a learned potential, harmonic, on a structure that the potential relaxed and DFT didn't gives Ca3SnF8 (space group Pm-3m) a lowest zone-center optical phonon frequency (MLIP, imaginary shown as negative) of 101 cm⁻¹, a highest Γ-point phonon frequency without LO-TO splitting (machine-learning potential) of 400 cm⁻¹, a lowest vibrational wavenumber among modes that double the unit cell (machine-learned force field, negative when imaginary) of -66 cm⁻¹, a most negative phonon frequency (MLIP, 0 if no imaginary modes) of -66 cm⁻¹ and a highest phonon wavenumber calculated with a machine-learning force field of 455 cm⁻¹.
a learned potential, harmonic, on a structure that the potential relaxed and DFT didn't predicts that Li2Si3B (space group P6/mmm) has a lowest zone-center optical phonon frequency (MLIP, imaginary shown as negative) of 76 cm⁻¹, a highest Γ-point phonon frequency without LO-TO splitting (machine-learning potential) of 796 cm⁻¹, a lowest vibrational wavenumber among modes that double the unit cell (machine-learned force field, negative when imaginary) of -115 cm⁻¹, a most negative phonon frequency (MLIP, 0 if no imaginary modes) of -115 cm⁻¹ and a highest phonon wavenumber calculated with a machine-learning force field of 804 cm⁻¹.
a learned potential, harmonic, on a structure that the potential relaxed and DFT didn't gives Ca2AlGeO6 (space group Fm-3m) a lowest zone-center optical phonon frequency (MLIP, imaginary shown as negative) of -89 cm⁻¹, a highest Γ-point phonon frequency without LO-TO splitting (machine-learning potential) of 864 cm⁻¹, a lowest vibrational wavenumber among modes that double the unit cell (machine-learned force field, negative when imaginary) of -76 cm⁻¹, a most negative phonon frequency (MLIP, 0 if no imaginary modes) of -89 cm⁻¹ and a highest phonon wavenumber calculated with a machine-learning force field of 864 cm⁻¹.
a learned potential, harmonic, on a structure that the potential relaxed and DFT didn't gives Ca2FeOsO6 (calcium iron osmium oxide) (space group P21/c) a lowest zone-center optical phonon frequency (MLIP, imaginary shown as negative) of 67 cm⁻¹, a highest Γ-point phonon frequency without LO-TO splitting (machine-learning potential) of 788 cm⁻¹, a lowest vibrational wavenumber among modes that double the unit cell (machine-learned force field, negative when imaginary) of 39 cm⁻¹, a most negative phonon frequency (MLIP, 0 if no imaginary modes) of 0 cm⁻¹, a highest phonon wavenumber calculated with a machine-learning force field of 788 cm⁻¹ and a ⟨ωph⟩ (ML potential) of 340 cm⁻¹.
a learned potential, harmonic, on a structure that the potential relaxed and DFT didn't predicts that TiSnF6 (titanium tin fluoride) (space group P1) has a lowest zone-center optical phonon frequency (MLIP, imaginary shown as negative) of 43 cm⁻¹, a highest Γ-point phonon frequency without LO-TO splitting (machine-learning potential) of 711 cm⁻¹, a lowest vibrational wavenumber among modes that double the unit cell (machine-learned force field, negative when imaginary) of 28 cm⁻¹, a highest phonon wavenumber calculated with a machine-learning force field of 755 cm⁻¹, a ⟨ωph⟩ (ML potential) of 276 cm⁻¹ and an edge ratio ν_high/ν_low of the lowest-lying vibrational band gap predicted by an ML potential (1 for a gapless spectrum) of 1.08.
a learned potential, harmonic, on a structure that the potential relaxed and DFT didn't gives KNaLi2Be2F8 (space group P21/m) (element: Li) a lowest zone-center optical phonon frequency (MLIP, imaginary shown as negative) of -173 cm⁻¹, a highest Γ-point phonon frequency without LO-TO splitting (machine-learning potential) of 917 cm⁻¹, a lowest vibrational wavenumber among modes that double the unit cell (machine-learned force field, negative when imaginary) of -173 cm⁻¹, a most negative phonon frequency (MLIP, 0 if no imaginary modes) of -173 cm⁻¹ and a highest phonon wavenumber calculated with a machine-learning force field of 991 cm⁻¹.
a learned potential, harmonic, on a structure that the potential relaxed and DFT didn't predicts that Mo4TcSiB2 (space group I4/mcm) has a lowest zone-center optical phonon frequency (MLIP, imaginary shown as negative) of 75 cm⁻¹, a highest Γ-point phonon frequency without LO-TO splitting (machine-learning potential) of 564 cm⁻¹, a lowest vibrational wavenumber among modes that double the unit cell (machine-learned force field, negative when imaginary) of 93 cm⁻¹, a most negative phonon frequency (MLIP, 0 if no imaginary modes) of 0 cm⁻¹, a highest phonon wavenumber calculated with a machine-learning force field of 564 cm⁻¹ and a ⟨ωph⟩ (ML potential) of 288 cm⁻¹.
a learned potential, harmonic, on a structure that the potential relaxed and DFT didn't gives LaTaO4 (lanthanum tantalate) (space group C2/c) a lowest zone-center optical phonon frequency (MLIP, imaginary shown as negative) of 106 cm⁻¹, a highest Γ-point phonon frequency without LO-TO splitting (machine-learning potential) of 812 cm⁻¹, a lowest vibrational wavenumber among modes that double the unit cell (machine-learned force field, negative when imaginary) of 71 cm⁻¹, a most negative phonon frequency (MLIP, 0 if no imaginary modes) of 0 cm⁻¹, a highest phonon wavenumber calculated with a machine-learning force field of 839 cm⁻¹ and a ⟨ωph⟩ (ML potential) of 351 cm⁻¹. Experimentally, LaTaO4 (P21/c) has a highest zone-centre phonon of 832 cm⁻¹ (polycrystal, 97.5% dense, infrared reflectivity fit).
a learned potential, harmonic, on a structure that the potential relaxed and DFT didn't predicts that Sc9V3Mo8Ge4Si12 (space group Pm) (element: Ge) has a lowest zone-center optical phonon frequency (MLIP, imaginary shown as negative) of 87 cm⁻¹, a highest Γ-point phonon frequency without LO-TO splitting (machine-learning potential) of 431 cm⁻¹, a lowest vibrational wavenumber among modes that double the unit cell (machine-learned force field, negative when imaginary) of 52 cm⁻¹, a most negative phonon frequency (MLIP, 0 if no imaginary modes) of 0 cm⁻¹, a highest phonon wavenumber calculated with a machine-learning force field of 435 cm⁻¹ and a ⟨ωph⟩ (ML potential) of 257 cm⁻¹.
a learned potential, harmonic, on a structure that the potential relaxed and DFT didn't gives CdGe2TeI4 (space group P-3m1) a lowest zone-center optical phonon frequency (MLIP, imaginary shown as negative) of -43 cm⁻¹, a highest Γ-point phonon frequency without LO-TO splitting (machine-learning potential) of 182 cm⁻¹, a lowest vibrational wavenumber among modes that double the unit cell (machine-learned force field, negative when imaginary) of -43 cm⁻¹, a most negative phonon frequency (MLIP, 0 if no imaginary modes) of -43 cm⁻¹ and a highest phonon wavenumber calculated with a machine-learning force field of 182 cm⁻¹.
a learned potential, harmonic, on a structure that the potential relaxed and DFT didn't predicts that Ba2Gd2Cu2Ti2O11 (space group Pmc21) has a lowest zone-center optical phonon frequency (MLIP, imaginary shown as negative) of 59 cm⁻¹, a highest Γ-point phonon frequency without LO-TO splitting (machine-learning potential) of 791 cm⁻¹, a lowest vibrational wavenumber among modes that double the unit cell (machine-learned force field, negative when imaginary) of 31 cm⁻¹, a most negative phonon frequency (MLIP, 0 if no imaginary modes) of 0 cm⁻¹, a highest phonon wavenumber calculated with a machine-learning force field of 804 cm⁻¹ and a ⟨ωph⟩ (ML potential) of 318 cm⁻¹.
a learned potential, harmonic, on a structure that the potential relaxed and DFT didn't gives Ta2N (space group P-31m) a lowest zone-center optical phonon frequency (MLIP, imaginary shown as negative) of 114 cm⁻¹, a highest Γ-point phonon frequency without LO-TO splitting (machine-learning potential) of 627 cm⁻¹, a lowest vibrational wavenumber among modes that double the unit cell (machine-learned force field, negative when imaginary) of 72 cm⁻¹, a most negative phonon frequency (MLIP, 0 if no imaginary modes) of 0 cm⁻¹, a highest phonon wavenumber calculated with a machine-learning force field of 633 cm⁻¹ and a ⟨ωph⟩ (ML potential) of 301 cm⁻¹.
a learned potential, harmonic, on a structure that the potential relaxed and DFT didn't predicts that B4CN2 (space group I41/amd) has a lowest zone-center optical phonon frequency (MLIP, imaginary shown as negative) of 219 cm⁻¹, a highest Γ-point phonon frequency without LO-TO splitting (machine-learning potential) of 1145 cm⁻¹, a lowest vibrational wavenumber among modes that double the unit cell (machine-learned force field, negative when imaginary) of 115 cm⁻¹, a most negative phonon frequency (MLIP, 0 if no imaginary modes) of -167 cm⁻¹ and a highest phonon wavenumber calculated with a machine-learning force field of 1145 cm⁻¹.
a learned potential, harmonic, on a structure that the potential relaxed and DFT didn't predicts that LaTe (lanthanum monotelluride) (space group Fm-3m) (element: La, at: L) has a lowest zone-center optical phonon frequency (MLIP, imaginary shown as negative) of 159 cm⁻¹, a highest Γ-point phonon frequency without LO-TO splitting (machine-learning potential) of 159 cm⁻¹, a lowest vibrational wavenumber among modes that double the unit cell (machine-learned force field, negative when imaginary) of 28 cm⁻¹, a most negative phonon frequency (MLIP, 0 if no imaginary modes) of 0 cm⁻¹, a highest phonon wavenumber calculated with a machine-learning force field of 159 cm⁻¹ and a ⟨ωph⟩ (ML potential) of 102 cm⁻¹.
a learned potential, harmonic, on a structure that the potential relaxed and DFT didn't predicts that YCrWO6 (yttrium chromium tungsten oxide) (space group P312) has a lowest zone-center optical phonon frequency (MLIP, imaginary shown as negative) of 118 cm⁻¹, a highest Γ-point phonon frequency without LO-TO splitting (machine-learning potential) of 815 cm⁻¹, a lowest vibrational wavenumber among modes that double the unit cell (machine-learned force field, negative when imaginary) of 46 cm⁻¹, a most negative phonon frequency (MLIP, 0 if no imaginary modes) of 0 cm⁻¹, a highest phonon wavenumber calculated with a machine-learning force field of 816 cm⁻¹ and a ⟨ωph⟩ (ML potential) of 386 cm⁻¹.
a learned potential, harmonic, on a structure that the potential relaxed and DFT didn't predicts that (NO)(PF6) (nitrosonium hexafluorophosphate) (space group R3) has a lowest zone-center optical phonon frequency (MLIP, imaginary shown as negative) of -34 cm⁻¹, a highest Γ-point phonon frequency without LO-TO splitting (machine-learning potential) of 2427 cm⁻¹, a lowest vibrational wavenumber among modes that double the unit cell (machine-learned force field, negative when imaginary) of -35 cm⁻¹, a most negative phonon frequency (MLIP, 0 if no imaginary modes) of -40 cm⁻¹ and a highest phonon wavenumber calculated with a machine-learning force field of 2429 cm⁻¹.
a learned potential, harmonic, on a structure that the potential relaxed and DFT didn't predicts that AlGeBr5 (space group Pnma) has a lowest zone-center optical phonon frequency (MLIP, imaginary shown as negative) of -22 cm⁻¹, a highest Γ-point phonon frequency without LO-TO splitting (machine-learning potential) of 425 cm⁻¹, a lowest vibrational wavenumber among modes that double the unit cell (machine-learned force field, negative when imaginary) of -23 cm⁻¹, a most negative phonon frequency (MLIP, 0 if no imaginary modes) of -23 cm⁻¹ and a highest phonon wavenumber calculated with a machine-learning force field of 431 cm⁻¹.
a learned potential, harmonic, on a structure that the potential relaxed and DFT didn't gives Pb3SbF9 (space group P4/nmm) a lowest zone-center optical phonon frequency (MLIP, imaginary shown as negative) of 29 cm⁻¹, a highest Γ-point phonon frequency without LO-TO splitting (machine-learning potential) of 521 cm⁻¹, a lowest vibrational wavenumber among modes that double the unit cell (machine-learned force field, negative when imaginary) of 19 cm⁻¹, a most negative phonon frequency (MLIP, 0 if no imaginary modes) of 0 cm⁻¹, a highest phonon wavenumber calculated with a machine-learning force field of 539 cm⁻¹ and a ⟨ωph⟩ (ML potential) of 186 cm⁻¹.
a learned potential, harmonic, on a structure that the potential relaxed and DFT didn't predicts that Na2ZnSnSe4 (space group I-42m) has a lowest zone-center optical phonon frequency (MLIP, imaginary shown as negative) of 65 cm⁻¹, a highest Γ-point phonon frequency without LO-TO splitting (machine-learning potential) of 266 cm⁻¹, a lowest vibrational wavenumber among modes that double the unit cell (machine-learned force field, negative when imaginary) of 39 cm⁻¹, a most negative phonon frequency (MLIP, 0 if no imaginary modes) of 0 cm⁻¹, a highest phonon wavenumber calculated with a machine-learning force field of 275 cm⁻¹ and a ⟨ωph⟩ (ML potential) of 130 cm⁻¹.
a learned potential, harmonic, on a structure that the potential relaxed and DFT didn't predicts that Na2CuTiO4 (sodium copper titanium oxide) (space group C2/m) has a lowest zone-center optical phonon frequency (MLIP, imaginary shown as negative) of -137 cm⁻¹, a highest Γ-point phonon frequency without LO-TO splitting (machine-learning potential) of 643 cm⁻¹, a lowest vibrational wavenumber among modes that double the unit cell (machine-learned force field, negative when imaginary) of -133 cm⁻¹, a most negative phonon frequency (MLIP, 0 if no imaginary modes) of -137 cm⁻¹ and a highest phonon wavenumber calculated with a machine-learning force field of 718 cm⁻¹.
a learned potential, harmonic, on a structure that the potential relaxed and DFT didn't predicts that LaGdCuTiO6 (space group P21) has a lowest zone-center optical phonon frequency (MLIP, imaginary shown as negative) of 76 cm⁻¹, a highest Γ-point phonon frequency without LO-TO splitting (machine-learning potential) of 761 cm⁻¹, a lowest vibrational wavenumber among modes that double the unit cell (machine-learned force field, negative when imaginary) of 58 cm⁻¹, a most negative phonon frequency (MLIP, 0 if no imaginary modes) of 0 cm⁻¹, a highest phonon wavenumber calculated with a machine-learning force field of 763 cm⁻¹ and a ⟨ωph⟩ (ML potential) of 323 cm⁻¹.
a learned potential, harmonic, on a structure that the potential relaxed and DFT didn't predicts that Mg3Ga8Se9S6 (space group P1) (element: Mg) has a lowest zone-center optical phonon frequency (MLIP, imaginary shown as negative) of 38 cm⁻¹, a highest Γ-point phonon frequency without LO-TO splitting (machine-learning potential) of 424 cm⁻¹, a lowest vibrational wavenumber among modes that double the unit cell (machine-learned force field, negative when imaginary) of 20 cm⁻¹, a most negative phonon frequency (MLIP, 0 if no imaginary modes) of 0 cm⁻¹, a highest phonon wavenumber calculated with a machine-learning force field of 436 cm⁻¹ and a ⟨ωph⟩ (ML potential) of 199 cm⁻¹.
a learned potential, harmonic, on a structure that the potential relaxed and DFT didn't gives BaNi12 intermetallic (space group P4/mmm) (element: Ba) a lowest zone-center optical phonon frequency (MLIP, imaginary shown as negative) of -25 cm⁻¹, a highest Γ-point phonon frequency without LO-TO splitting (machine-learning potential) of 303 cm⁻¹, a lowest vibrational wavenumber among modes that double the unit cell (machine-learned force field, negative when imaginary) of -40 cm⁻¹, a most negative phonon frequency (MLIP, 0 if no imaginary modes) of -40 cm⁻¹ and a highest phonon wavenumber calculated with a machine-learning force field of 303 cm⁻¹.
a learned potential, harmonic, on a structure that the potential relaxed and DFT didn't predicts that Mo2N (space group I41/amd) has a lowest zone-center optical phonon frequency (MLIP, imaginary shown as negative) of 83 cm⁻¹, a highest Γ-point phonon frequency without LO-TO splitting (machine-learning potential) of 649 cm⁻¹, a lowest vibrational wavenumber among modes that double the unit cell (machine-learned force field, negative when imaginary) of 71 cm⁻¹, a most negative phonon frequency (MLIP, 0 if no imaginary modes) of 0 cm⁻¹, a highest phonon wavenumber calculated with a machine-learning force field of 649 cm⁻¹ and a ⟨ωph⟩ (ML potential) of 308 cm⁻¹.
a learned potential, harmonic, on a structure that the potential relaxed and DFT didn't gives LiLa2AuO6 (lithium lanthanum gold oxide) (space group P21/c) (element: Au) a lowest zone-center optical phonon frequency (MLIP, imaginary shown as negative) of 81 cm⁻¹, a highest Γ-point phonon frequency without LO-TO splitting (machine-learning potential) of 635 cm⁻¹, a lowest vibrational wavenumber among modes that double the unit cell (machine-learned force field, negative when imaginary) of 58 cm⁻¹, a most negative phonon frequency (MLIP, 0 if no imaginary modes) of 0 cm⁻¹, a highest phonon wavenumber calculated with a machine-learning force field of 674 cm⁻¹ and a ⟨ωph⟩ (ML potential) of 331 cm⁻¹.
a learned potential, harmonic, on a structure that the potential relaxed and DFT didn't gives TlSrSn2O6 (thallium strontium tin oxide) (space group Fm-3m) a lowest zone-center optical phonon frequency (MLIP, imaginary shown as negative) of -209 cm⁻¹, a highest Γ-point phonon frequency without LO-TO splitting (machine-learning potential) of 868 cm⁻¹, a lowest vibrational wavenumber among modes that double the unit cell (machine-learned force field, negative when imaginary) of -201 cm⁻¹, a most negative phonon frequency (MLIP, 0 if no imaginary modes) of -209 cm⁻¹ and a highest phonon wavenumber calculated with a machine-learning force field of 868 cm⁻¹.
a learned potential, harmonic, on a structure that the potential relaxed and DFT didn't predicts that Sc9Mo11Ge4Si12 (space group Pm) (element: Ge) has a lowest zone-center optical phonon frequency (MLIP, imaginary shown as negative) of 85 cm⁻¹, a highest Γ-point phonon frequency without LO-TO splitting (machine-learning potential) of 447 cm⁻¹, a lowest vibrational wavenumber among modes that double the unit cell (machine-learned force field, negative when imaginary) of 50 cm⁻¹, a most negative phonon frequency (MLIP, 0 if no imaginary modes) of 0 cm⁻¹, a highest phonon wavenumber calculated with a machine-learning force field of 447 cm⁻¹ and a ⟨ωph⟩ (ML potential) of 254 cm⁻¹.
a learned potential, harmonic, on a structure that the potential relaxed and DFT didn't gives Pr3HfAs2F7 (space group P63cm) a lowest zone-center optical phonon frequency (MLIP, imaginary shown as negative) of 19 cm⁻¹, a highest Γ-point phonon frequency without LO-TO splitting (machine-learning potential) of 454 cm⁻¹, a lowest vibrational wavenumber among modes that double the unit cell (machine-learned force field, negative when imaginary) of 15 cm⁻¹, a most negative phonon frequency (MLIP, 0 if no imaginary modes) of 0 cm⁻¹, a highest phonon wavenumber calculated with a machine-learning force field of 464 cm⁻¹ and a ⟨ωph⟩ (ML potential) of 220 cm⁻¹.
a learned potential, harmonic, on a structure that the potential relaxed and DFT didn't predicts that RbKPdP2 (space group Cmcm) has a lowest zone-center optical phonon frequency (MLIP, imaginary shown as negative) of 60 cm⁻¹, a highest Γ-point phonon frequency without LO-TO splitting (machine-learning potential) of 499 cm⁻¹, a lowest vibrational wavenumber among modes that double the unit cell (machine-learned force field, negative when imaginary) of 41 cm⁻¹, a most negative phonon frequency (MLIP, 0 if no imaginary modes) of 0 cm⁻¹, a highest phonon wavenumber calculated with a machine-learning force field of 500 cm⁻¹ and a ⟨ωph⟩ (ML potential) of 162 cm⁻¹.
a learned potential, harmonic, on a structure that the potential relaxed and DFT didn't predicts that Na4Cu2TiSnO8 (space group P-1) has a lowest zone-center optical phonon frequency (MLIP, imaginary shown as negative) of 133 cm⁻¹, a highest Γ-point phonon frequency without LO-TO splitting (machine-learning potential) of 627 cm⁻¹, a lowest vibrational wavenumber among modes that double the unit cell (machine-learned force field, negative when imaginary) of 72 cm⁻¹, a most negative phonon frequency (MLIP, 0 if no imaginary modes) of 0 cm⁻¹, a highest phonon wavenumber calculated with a machine-learning force field of 670 cm⁻¹ and a ⟨ωph⟩ (ML potential) of 327 cm⁻¹.
a learned potential, harmonic, on a structure that the potential relaxed and DFT didn't gives Ca2Ti3O8 (calcium titanium oxide) (space group C2/m) a lowest zone-center optical phonon frequency (MLIP, imaginary shown as negative) of 95 cm⁻¹, a highest Γ-point phonon frequency without LO-TO splitting (machine-learning potential) of 709 cm⁻¹, a lowest vibrational wavenumber among modes that double the unit cell (machine-learned force field, negative when imaginary) of 57 cm⁻¹, a most negative phonon frequency (MLIP, 0 if no imaginary modes) of 0 cm⁻¹, a highest phonon wavenumber calculated with a machine-learning force field of 828 cm⁻¹ and a ⟨ωph⟩ (ML potential) of 382 cm⁻¹.
a learned potential, harmonic, on a structure that the potential relaxed and DFT didn't gives CrNbO4 (chromium niobate) (space group Pnc2) a lowest zone-center optical phonon frequency (MLIP, imaginary shown as negative) of 154 cm⁻¹, a highest Γ-point phonon frequency without LO-TO splitting (machine-learning potential) of 879 cm⁻¹, a lowest vibrational wavenumber among modes that double the unit cell (machine-learned force field, negative when imaginary) of 98 cm⁻¹, a most negative phonon frequency (MLIP, 0 if no imaginary modes) of 0 cm⁻¹, a highest phonon wavenumber calculated with a machine-learning force field of 880 cm⁻¹ and a ⟨ωph⟩ (ML potential) of 409 cm⁻¹.